First-principles data

Formula & Symmetry & Case & measured & Theory & Calculated band gap [eV] \\
\hline
Mn4Al4SiGe3 & I4mm & - & - & HSE06 & 0.0 \\
TiWZn4 & P4/mmm & - & - & OFR2 & 0.0 \\
IF3 & Cmc21 & - & - & DD-r2SCANH & 4.8 \\
In3AlSb2As2 & R3m & - & - & PBEsol & 0.0 \\
zirconium titanate (ZrTiO4) & C2 & (001) in-plane biaxial strain of -3% & unstrained ZrTiO4 (alloy, Pbcn): band gap = 3.65 eV (diffuse reflectance at room temperature) & LDA & 2.4 \\
RbAuSeSO8 & P1 & - & - & HSE06 & 3.6 \\
VMoSe3Te & P3m1 & using the TaMoSe3Te cell parameters & - & optB88-vdW & 0.0 \\
Na2MgI4 & I4/mmm & - & - & BLYP & 2.0 \\
MgHgSn2P4 & I-4 & - & - & HISS+SOC & 1.8 \\
Pd3CuIn2 & P4/mmm & - & - & HSE12s & 0.0 \\
Cd5ZnSTe5 & P3m1 & - & - & HSE06 & 1.2 \\
CdPbAsSb & Cc & - & - & PBEsol & 0.0 \\